Computed values

LDA gives Sn7S2Se5 in C2/m, #12 (on the lattice of Ge7S2Se5) a density of states within about 0.4 eV of the Fermi level of 0.149 states/eV per atom. GGA-PBE predicts that MoReS3Se in P3m1 (+3.6% biaxial strain in the (0001) plane, other dimensions held) (remark: doubtful) has a density of states within about 0.4 eV of the Fermi level of 0.469 states/eV per atom and a spin polarisation near the Fermi level of 17.95 %. GGA-PBEsol gives Pd7AuIn4 in P-6m2, #187 (at 8 GPa) a density of states within about 0.4 eV of the Fermi level of 0.351 states/eV per atom. GGA-PBEsol predicts that Sc2Fe17C3 in R-3m has a density of states within about 0.4 eV of the Fermi level of 1.064 states/eV per atom, a spin polarisation near the Fermi level of -6.08 % and a largest spin moment on one atom of 2.323 μB. rev-vdW-DF2 predicts that SbB2N3 in P6_3/mmc, #194 has a density of states within about 0.4 eV of the Fermi level of 0.378 states/eV per atom. LDA gives ZrTi6PtSi8 in Pm, #6 (at 2.5 GPa) a density of states within about 0.4 eV of the Fermi level of 0.522 states/eV per atom. GGA-PBEsol predicts that Co2Si-type dinickel germanide (-2.25% biaxial strain in the (001) plane, other dimensions held) has a density of states within about 0.4 eV of the Fermi level of 0.470 states/eV per atom, an energy relative to the unstrained cell of 16.44 meV/atom and a mean in-plane stress, positive in tension of -10.34 GPa. rev-vdW-DF2 gives Sn2Si4C3Ge3 in P3m1 (at 2 GPa) a density of states within about 0.4 eV of the Fermi level of 0.269 states/eV per atom. GGA-PBEsol gives Hf3MoTi2N6 in C2/m, #12 a density of states within about 0.4 eV of the Fermi level of 0.422 states/eV per atom. PBE+D3(BJ) gives B2NP in P3m1 a density of states within about 0.4 eV of the Fermi level of 0.221 states/eV per atom. rSCAN predicts that zirconium monosilicide (ZrSi) in Cmmm, #65 (started as Pmm2) has a density of states within about 0.4 eV of the Fermi level of 0.454 states/eV per atom and an energy relative to the Cmmm structure of -0.26 meV/atom. GGA-PBE predicts that RuCo2IrSi8 in Pmmm, #47 has a density of states within about 0.4 eV of the Fermi level of 0.386 states/eV per atom. PBE+D3(BJ) predicts that Mg10GeBi in C2, #5 (at 1.5 GPa) has a density of states within about 0.4 eV of the Fermi level of 0.435 states/eV per atom. r²SCAN predicts that Mo5B6 in Cmmm, #65 (on the lattice of Ta5B6) has a density of states within about 0.4 eV of the Fermi level of 0.447 states/eV per atom. GGA-PBE gives MgV2O4 in Imma, #74 (+3% shear strain between [100] and [001]) a density of states within about 0.4 eV of the Fermi level of 0.426 states/eV per atom, a spin polarisation near the Fermi level of 92.40 %, a largest spin moment on one atom of 2.034 μB, an energy relative to the unstrained cell of 2.491 meV/atom and a shear stress of 2.474 GPa. In the lab, unstrained MgV2O4 (tetragonally distorted spinel, I-4m2) shows an ordered moment of 0.47 μB (for V, neutron diffraction). GGA-PBEsol gives klockmannite copper(II) selenide in P6_3/mmc, #194 a density of states within about 0.4 eV of the Fermi level of 0.336 states/eV per atom.